Computed values

Si$_5$CGe$_4$ (space group #160), [0001] axis strained uniaxially by -1%; PBEsol; calculated band gap 0.00 eV
aluminum diboride (space group #191); PBEsol (remark: without LO-TO splitting); highest zone-center phonon 987 cm-1 [measured: highest zone-centre phonon 980 cm⁻¹ (hexagonal AlB2-type, Raman scattering)]
Zr$_3$Mo$_3$Si$_2$ (space group #155), biaxially strained by -2% in the (0001) plane; PBEsol; density of states within about 0.2 eV of the Fermi level 1.110 states/eV per atom; energy relative to the unstrained cell 12.35 meV/atom; mean in-plane stress, positive in tension -5.879 GPa
NaLaHf$_2$O$_6$ (space group #123); PBEsol (remark: without LO-TO splitting); highest zone-center phonon 798 cm-1
NiPtAg$_2$Cu$_4$ (space group #123), under biaxial strain of +2.4% in the (001) plane, other dimensions fixed; PET-OMAD-S (machine-learned potential); energy relative to the unstrained cell 14.23 meV/atom; mean in-plane stress, positive in tension 6.883 GPa
GeSi$_3$O$_8$ (space group #12); LDA; electron effective mass 0.49 m_e
rubidium tantalate (space group #38); PW91; calculated smallest direct gap 3.094 eV
wurtzite aluminum antimonide (space group #186); PBE; bulk modulus 49 GPa [measured: AlSb (phase not stated): bulk modulus 59.3 GPa (298 K, cubic, from single-crystal elastic constants)]
PtIr$_3$Si$_4$ (space group #99); PET-OMat-S (machine-learned potential); formation energy -0.52 eV/atom
LiNiRuO$_4$ (space group #4); PBE+U; largest spin moment on one atom 1.790 μB
geikielite (magnesium titanate) (space group #148), [11-20] axis strained uniaxially by -3%; PBEsol; lattice constant a 5.062 Å; lattice constant c 13.94 Å; density 3.957 g/cm³; mean distance to the nearest neighbour 1.888 Å; shortest distance from Mg to its first shell of neighbours 2.019 Å; longest distance from Mg to its first shell of neighbours 2.180 Å [measured: unstrained MgTiO3 (geikielite, ilmenite type, R-3): a = 5.054, c = 13.898 Å (299 K, X-ray diffraction); unstrained MgTiO3 (hexagonal, R-3): density 4 g/cm³ (approximate)]
Sn2GeSiO8 (space group Cmm2); HSE06; calculated band gap 3.59 eV
Ga$_5$AlN$_6$ (space group #156), biaxially strained by -3.6% in the (10-10) plane; PBE; calculated band gap 2.15 eV
CoAuSi$_2$ (space group #31); PET-OMat-S (machine-learned potential); volume 14.4 Å³/atom
HfGa$_2$ (space group #191); PBE; density of states within about 0.2 eV of the Fermi level 0.378 states/eV per atom; mean Fermi velocity 6.474 10⁵ m/s; Drude plasma energy (mean over directions) 5.381 eV; Drude plasma energy (in the basal plane) 4.185 eV; Drude plasma energy (along c) 7.199 eV; resistivity times mean free path, ρλ (mean over directions) 12.21 10⁻¹⁶ Ω m²
InGa$_4$As$_5$ (space group #82); GFN1-xTB (tight binding); shear modulus (Hill average) 26.96 GPa; Young's modulus (Hill average) 70.33 GPa; elastic constant C11 90.43 GPa; elastic constant C12 41.62 GPa; elastic constant C13 47.22 GPa; elastic constant C33 85.98 GPa
ZrRuCoSi$_2$ (space group #119); PET-OMat-S (machine-learned potential); formation energy -0.77 eV/atom
GeBiSbS$_4$ (space group #160), biaxially strained by -1% in the (0001) plane; rev-vdW-DF2; lattice constant a 3.873 Å; lattice constant c 38.13 Å; density 5.347 g/cm³; mean distance to the nearest neighbour 2.684 Å; shortest distance from Bi to its first shell of neighbours 2.745 Å; longest distance from Bi to its first shell of neighbours 2.922 Å
NaSbSeTe, nanosheet, uniaxially strained by +2.4% along a shortest lattice vector, transverse dimensions unchanged; r2SCAN+D3(BJ); electron affinity 4.50 eV
Li$_3$V$_2$SbO$_6$ (space group #12); PBE+U; formation energy -2.20 eV/atom
InTe (space group R3m), +1.2% biaxial strain in the (0001) plane; PET-OMAD-S+D3(BJ) (machine-learned potential); volume 33.1 Å³/atom [measured: unstrained InTe (Fm-3m): volume 29.22 Å³/atom (diffraction)]
Re$_3$SnS$_4$Se$_4$ (space group #25); PBE+D3(BJ); density of states within about 0.4 eV of the Fermi level 0.339 states/eV per atom
PHF$_2$ (space group #19), under an applied pressure of 3 GPa; rev-vdW-DF2; volume 11.0 Å³/atom
AgCuO (space group Cmme), at 10 GPa; PBE+D3(BJ) (remark: doubtful: it relaxed to a cell whose proportions differ from the given one's by over 8%); calculated band gap 0.00 eV